1. Mg3Ir2RhGa3 in P-62m, No. 189: PBEsol ΔHf -0.47 eV/atom
2. Mg2IrAl3 in R-3m, No. 166, neutral V_Ir center, supercell size: 24 atoms, reference: pure elements: r2SCAN formation energy 2.66 eV
3. Sc3IrGa5 in P-62m, No. 189: PBEsol V/N 17.0 Å³ per atom
4. Cs2La2SSe3 in P3m1: DD-r2SCANH calculated widest band gap in the vicinity of the Fermi level 3.705 eV, calculated energy gap between occupied and unoccupied states 3.705 eV
5. Ge3P4 in P-43m, No. 215, Si_Ge center, substitution level 1/24: vdW-DF-C09 (remark: doubtful: it includes the strain energy of another functional's geometry) substitution energy E_sub -0.38 eV
6. Np2Pd2In (100) surface in P4/mbm, No. 127, slab thickness = 3.8 Å: PBEsol (remark: not the ground state) γ_surf 1.48 J/m^2
7. LaVO4 in I41/a, (001) surface, 14.8 Å film: HISS+SOC calculated bandgap 5.35 eV [measured: LaVO4 (P21/c): optical gap = 3.4 eV (roughly, from a Tauc plot that assumes an indirect gap, at room temperature, by diffuse reflectance, on a polycrystal)]
8. Rh2Pd3, (0001) film, about 11 Å thick ({111} on the underlying cubic axes): HSE06 near-Fermi-level density of states (DOS, window half-width ≈ 0.2 eV) 1.284 states/eV per atom
9. VW3CN3 in P3m1, No. 156, neutral Vac_W center (site 1 of 3), 32 atoms/cell: HISS+SOC near-Fermi-level density of states (DOS, window half-width ≈ 0.4 eV) 0.248 states/eV per atom
10. Hf2TaS4Te2 in P3m1, No. 156, Sb_Te center (next to 3 Ta), substitution level 1/8: rVV10 near-Fermi-level density of states (DOS, window half-width ≈ 0.4 eV) 0.376 states/eV per atom
11. RuInI6 in C2, No. 5, atomically thin sheet, 1-layer slab: rev-vdW-DF2 avg. NN distance rNN 2.729 Å, geometric thickness (center to center of the outermost atoms) 3.180 Å, lattice parameter a 7.128 Å
12. Rb2Be8As5P in P2/m, No. 10: PET-MAD-S 1.6 (machine-learned potential) bulk elastic modulus 58 GPa
13. ScHfTaO6 in P42nm: MS0 CBM effective mass 1.57 m₀
14. In3AlAs2Sb2 in P3m1, Te substituting for Sb (site 2 of 2), 1 in 8: SOGGA (remark: doubtful) substitution energy E_sub -0.05 eV
15. Sc4InGeC2 in P-6m2, No. 187, neutral Ge_C center, supercell size: 32 atoms, reference: pure elements: HSE06 (remark: doubtful: it includes the strain energy of another functional's geometry) formation energy 2.59 eV
16. CuGe2As3 (010) surface in Imm2, No. 44, slab thickness = 17.7 Å: r2SCAN+SOC γ_surf 0.75 J/m^2
17. In7PAs4Sb2 in P1, No. 1, neutral As_Sb center (site 1 of 2), supercell size: 28 atoms, reference: pure elements: PBEsol formation energy -0.28 eV
18. Zn2GeSiAs4 in I-4, No. 82: WC V/N 22.4 Å³ per atom
19. Cs2TcBr4I2 (101) surface in I4/mmm, No. 139, slab thickness = 12.4 Å: PBEsol electron work function 5.00 eV
20. iron dititanate (FeTi2O5) in P-1, No. 2: r2SCAN0 calculated widest band gap in the vicinity of the Fermi level 2.912 eV, calculated energy gap between occupied and unoccupied states 2.912 eV, maximum atom-resolved spin moment 3.640 Bohr magnetons
21. stannite-type CZTSe, Zr_Cu center, substitution level 1/10: r2SCAN+D3(BJ)-ATM (remark: doubtful: the moment doesn't fit the electron count, so bands are partly filled on this k-mesh) net magnetic moment of the simulation cell (spin only) 0.559 Bohr magnetons, maximum atom-resolved spin moment 0.222 Bohr magnetons
22. V6AlSn in Pm-3, No. 200, neutral Vac_Al center, supercell size: 32 atoms, reference: pure elements: PET-MAD-S 1.6 (machine-learned potential) formation energy 4.03 eV
23. ZrRhAs (010) surface in Pnma, No. 62, slab thickness = 3.9 Å: r2SCAN avg. NN distance rNN 2.530 Å, slab thickness between the outermost nuclei 2.685 Å, shortest interatomic distance 2.502 Å
24. RbAuSeS2 (010) surface in C2/c, No. 15, slab thickness = 12.4 Å: PBEsol E_vac − E_VBM 4.43 eV